Computed values

Sc3BN (I4mm) was studied in anisotropic Eliashberg theory in r²SCAN, where its superconducting temperature by anisotropic Eliashberg theory in r2SCAN equals 11.6 K.

Within r²SCAN+rVV10, Cs2Sb2B2O7 (P-3m1) is found to have a volume of 16 Å³ per atom.

ScAlSe3 (Pm) was studied in r2SCAN, where its electronic permittivity equals 6.22.

Ga2Sb2Te5 (P3m1) was studied in r²SCAN with spin-orbit coupling, where its Rashba coefficient of the conduction edge in r2SCAN equals 0.22 eV Å, its share of the conduction edge's spins on one axis in r2SCAN equals 50 %, its overall share of the conduction edge's spins on one axis in r2SCAN equals 50 % and its valley splitting of the valence edge in r2SCAN equals 0.000 meV.

K3Be2F7 (C2221) was studied in r²SCAN+rVV10, where its lowest optical vibration at Γ equals -24 cm⁻¹ and its highest vibration at Γ, with the longitudinal shift equals 961 cm⁻¹.

Within optB86b-vdW, orthorhombic stannous fluoride is found to have a volume of 17 Å³ per atom. As measured, it has a volume of 18.11 Å³/atom (diffraction).

Within HSE06, CaSi(BO3)2 (R-3) is found to have a static permittivity of 8.

Within r2SCAN, Ba2Ca2Ni3C5 (C2/m) is found to have a plasmonic quality −ε1/ε2 at 532 nm of 0.00, a reflectance at 532 nm of 33 % and a transmittance of daylight through a film 10 nm thick of 47 %.

ordered Hf0.5Ti0.5O2 (P2/c) (temperature: 300) was studied in r2SCAN, where its lattice thermal conductivity in its best direction at 300 K by the Boltzmann equation in r2SCAN equals 5.99 W/(m K), its mean lattice thermal conductivity with one isotope of each element at 300 K by the Boltzmann equation in r2SCAN equals 4.77 W/(m K), its share of the heat-carrying phonons' scattering that is by four-phonon collisions at 300 K by the Boltzmann equation in r2SCAN equals 4 % and its free path beyond which half of the heat is carried at 300 K by the Boltzmann equation in r2SCAN equals 8.4 nm.

Within HSE06+D3, Na3TeF (Pm-3m) is found to have a net moment of 0.0 μB per atom.

Within r2SCAN, CaPtSi3 (I4mm) is found to have a mean ε2 of the transitions between bands from 800 to 2500 nm of 38.9, a mean absorption of a small sphere in water from 700 to 1350 nm of 5.2 μm² per μm³ and a mean absorption of a small sphere in water from 400 to 700 nm of 14.3 μm² per μm³.

Within r2SCAN, Co8Al3B6 (Cmmm) is found to have a largest atomic moment of 0.81 μB, a magnetisation of 0.00 T, a size of the spin polarisation at Fermi level of 0.0 % and a lead of parallel spins over the best other order of -15 meV per magnetic atom.

C16 copper dialuminide was studied in r2SCAN, where its volume equals 14 Å³ per atom. As measured, CuAl2 (I4/mcm) has a volume of 14.96 Å³/atom (diffraction).

Rb2HfI4Br2 (I4/mmm) was studied in r2SCAN, where its net moment equals 0.0 μB per atom.

Within r2SCAN, Pb2GeF8 (C2/m) is found to have an energy of formation of -2.6 eV per atom.

polonium tetrachloride (I41/amd) was studied in time-dependent LDA, where its main peak of electron energy loss by TDDFT equals 21.2 eV.

KCrSe (P4/nmm) was studied in r2SCAN, where its net moment equals 0.0 μB per atom.

Within a learned potential, harmonic, on a structure that the potential relaxed and DFT didn't, LiZrRuSn (F-43m) is found to have a lowest optical phonon at Γ (negative if imaginary) by a learned potential of 148 cm⁻¹, a highest phonon at Γ without the LO shift by a learned potential of 401 cm⁻¹, a lowest phonon among the waves that double the cell (negative if imaginary) by a learned potential of 95 cm⁻¹, a most imaginary phonon (negative, or 0 if there is none) by a learned potential of 0 cm⁻¹, a top of the phonon spectrum by a learned potential of 407 cm⁻¹ and a mean phonon frequency by a learned potential of 205 cm⁻¹.

KC2O3F3 (Cm) (element: O) was studied in r2SCAN, where its mean screening shift of O 1s equals 3.94 eV.

Within r²SCAN+rVV10, vacancy-ordered double perovskite Rb2PdCl6 (Fm-3m) is found to have a volume of 26 Å³ per atom. In experiments on it, the volume is 27.69 Å³/atom (diffraction).

Within Boltzmann equation in PET-MAD, on a structure that the potential relaxed and DFT didn't, Zn3WN4 (P-43m) (temperature: 300) is found to have a share of the lattice thermal conductivity that is tunnelling between modes at 300 K by the Boltzmann equation in a learned potential of 1 %, a share of the heat-carrying phonons' scattering that is by four-phonon collisions at 300 K by the Boltzmann equation in a learned potential of 8 % and a free path beyond which half of the heat is carried at 300 K by the Boltzmann equation in a learned potential of 172.8 nm.

defect chalcopyrite zinc indium telluride was studied in r2SCAN, where its density equals 5.56 g/cm³, its energy above competing phases equals -23 meV/atom and its cohesive energy equals 2.70 eV/atom. When it is measured, the density is 5.83 g/cm³ (defect chalcopyrite).

ScTiIr5P2 (P4/mmm) was studied in r2SCAN, where its width of the hyperbolic range of photon energy equals 0.05 eV, its chroma C* equals 1, its lightness L* equals 81, its redness a* equals -1, its yellowness b* equals -1 and its least plasma energy over polarisations equals 2.60 eV.

Sc2MgOs (P4/mmm) was studied in r2SCAN, where its resistivity at 300 K equals 16 μΩ cm.